* Sc₃TaSn₂ in No. 164: PET-OMAD-S (machine-learned potential) (remark: without LO-TO splitting) top optical phonon 263 cm⁻¹
* SbNi2GaO6 in R3: MACE-MPA-0 (machine-learned potential) (remark: without LO-TO splitting) top optical phonon 678 cm⁻¹
* Si in No. 12: LDA (remark: without LO-TO splitting) top optical phonon 543 cm⁻¹ [observed: Si (diamond cubic, Fd-3m): highest zone-centre phonon = 520 cm⁻¹ (single crystal, micro-Raman)]
* PbCdSn₂Se₄ in No. 139: SevenNet-0 (machine-learned potential) (remark: without LO-TO splitting) top optical phonon 129 cm⁻¹
* VTa3B4 in Pmm2: MACE-MPA-0 (machine-learned potential) (remark: without LO-TO splitting) top optical phonon 613 cm⁻¹
* Nb₆MnIn in No. 200: PBEsol (remark: without LO-TO splitting) top optical phonon 277 cm⁻¹
* MgHg₃S₄ in No. 215: LDA (remark: without LO-TO splitting) top optical phonon 346 cm⁻¹
* Ba₂SrMgS₄ in No. 10: PBEsol (remark: without LO-TO splitting) top optical phonon 266 cm⁻¹
* Mn₄Co₃Ni in No. 38: PET-OMat-S (machine-learned potential) (remark: without LO-TO splitting) top optical phonon 319 cm⁻¹
* Na₂CaGe in No. 225: HSE06 (remark: without LO-TO splitting) top optical phonon 199 cm⁻¹
* Cu2ZnGeS2Te2 in C2: SevenNet-l3i5 (machine-learned potential) (remark: without LO-TO splitting) top optical phonon 284 cm⁻¹
* Mg3BN3 in P4/mmm: SOGGA11 (remark: without LO-TO splitting) top optical phonon 1745 cm⁻¹